Simulation summary

Within r2SCAN+rVV10, Ta₃AsTe₃ (space group P6₃/m) is found to have a bulk modulus B_0 of 87 GPa. As on Se's site in MgZn3Se4 (space group I-42m) was studied in the study of a defect (r2SCAN, against HSE06's band edges), where its energy of formation of the defect with the Fermi energy at the gap centre, in the growth limit that favours it equals 0.82 eV. Within r2SCAN, interstitial S in Hf3BN2 (space group Immm) (remark: with one N atom pushed out of its site) is found to have a V(host + one S atom) − V(host) of 17.3 Å3. CoGeAs (space group P2₁/c) was studied in r2SCAN, where its formation energy from the elements equals -0.1 eV per atom. Within r2SCAN, a neutral vacant N site in Zr₃ON (space group R3̄) (N-rich) is found to have a formation energy of 3.7 eV. Cu₂ZrSe₃ (space group C2/m) was studied in r2SCAN, where its hydrogenic donor binding energy equals 72.3 meV, its orbit radius of a donor electron in the hydrogenic model equals 6.7 Å and its static permittivity ε_s in the screened Coulomb potential of a point charge equals 15.1. Within r2SCAN, interstitial Mn in In3AlN4 (space group Cm) is found to have a V(host + one Mn atom) − V(host) of 20.7 Å3 and a change in total cell magnetisation on addition of one manganese atom of 4.05 Bohr magnetons. The (100) surface of Nb3N (space group Pnma) was studied in r2SCAN, where its work function Φ equals 3.6 eV. Within r2SCAN, against HSE06's band edges, a substitutional Ag impurity at the In site in CaFe2O4-type strontium indate is found to have a donor ionization energy ΔE_D from the conduction band edge of 2.21 eV, an acceptor level above the VBM of 1.96 eV and an ionization energy of the deepest defect level, measured from the nearer band edge of 1.51 eV. Within r2SCAN, SrCa3O4 (space group C2/m) is found to have a magnetic moment of 0.0 μ_B/atom. TiTa₄B₆ (space group Cmmm) was studied in r2SCAN, where its formation energy from the elements equals -0.9 eV per atom. Within r2SCAN, the PrCo₂Ge₂(0 0 1) surface (space group I4/mmm) is found to have a work function Φ of 2.2 eV. Within r2SCAN, the LaAu₂Al₂(1 1 2) surface (space group P4/nmm) is found to have a surface formation energy of 1.2 J m⁻². HgIn₄As₄Se (space group R3m) was studied in the study of doping limits (r2SCAN+rVV10, against HSE06's band edges), where its E_CBM − E_pin for n-type doping equals -0.648 eV and its p-type doping limit above the VBM equals 0.71 eV. Within GW (G0W0@r2SCAN), olivine-type calcium orthogermanate (start: r²SCAN) is found to have a theoretical band gap of 6.5 eV. Within r2SCAN+rVV10, ScAlN2 (space group Pmc21) is found to have a ρ of 3.44 g/cm³, a signed distance to the hull of all other phases (positive above) of 210 meV per atom and an energy of cohesion of 6.14 eV per atom. pseudobrookite magnesium dititanate was studied in r2SCAN, where its depth of the electron polaron state below the conduction band minimum equals 0.90 eV, its self-trapping energy E_ST for electrons equals 0.24 eV and its energy gain from electron self-localization on a metal or metalloid atom equals 0.24 eV. Within r2SCAN+rVV10, HgZnPb₂Sb₄ (space group I4̄) is found to have a bulk modulus B_0 of 43 GPa. AgZn2AlTe4 (space group I-42m) was studied in an optimally tuned hybrid (PBE-based, with a spin-orbit correction), where its theoretical E_g,dir − E_g,fund (OT hybrid functional) equals 0.00 eV. Within DD-r2SCANH with spin-orbit coupling, sulvanite-type copper tantalum telluride is found to have a theoretical band gap of 1.7 eV. Sc₂CoZn (space group Fm3̄m) (elements: metals) was studied in r2SCAN, where its minimum site-exchange energy of two unlike atoms equals -0.19 eV. Within r2SCAN, NbW3Mo2 (space group Imma) is found to have an elongation of the equilibrium crystal habit of 1, an ECS flatness of 1.02, a ⟨γ⟩_Wulff of 3.291 J m⁻², an energy of formation of a 5 nm nanocrystal of 0.356 eV per atom and an equilibrium morphology sphericity of 0.95. FeV2O6 (space group P-1) was studied in r2SCAN+U, where its theoretical lowest direct bandgap equals 1.05 eV. When HgAl2S4 (I-4) is measured, the volume is 22.07 Å³/atom (diffraction). Within r2SCAN, HgAl₂S₄ (space group I4̄) is found to have a volume of 23 A^3/atom. Within r2SCANh, NiIrO₄ (space group Cmmm) is found to have a volume of 10 A^3/atom. Within HSE06, ZnGeTeO6 (space group P312) is found to have a theoretical lowest direct bandgap of 4.07 eV. Within HSE06 with spin-orbit coupling where it matters, averaged at 300 K, over all directions, β-cadmium diphosphide (space group P4₃2₁2) is found to have an avg. m_h* at the HSE06 level of 0.90 m_0. Within HSE06, pyroxene-type BiGaO₃ is found to have a minimum direct CB1–CB2 splitting near the CBM (HSE06, up to 5 eV) of 1.46 eV. Within r2SCAN+rVV10, Ti₃CBi (space group Pm3̄m) is found to have a shear modulus of 39 GPa and a Young modulus of 107 GPa. TbCoGa4Ge (space group P4/mmm) was studied in r2SCAN, where its ρ equals 7.89 g/cm³, its signed distance to the hull of all other phases (positive above) equals 37 meV per atom and its DOS at the Fermi level equals 0.45 per eV per atom. BiGeTe₃ (space group R3̄) was studied in HSE06, where its formation energy from the elements equals -0.2 eV per atom. Within r2SCAN+U, Ba₇Ca₂Mn₃Nb₂O₂₀ (space group R3̄m) is found to have a magnetic moment of 0.0 μ_B/atom.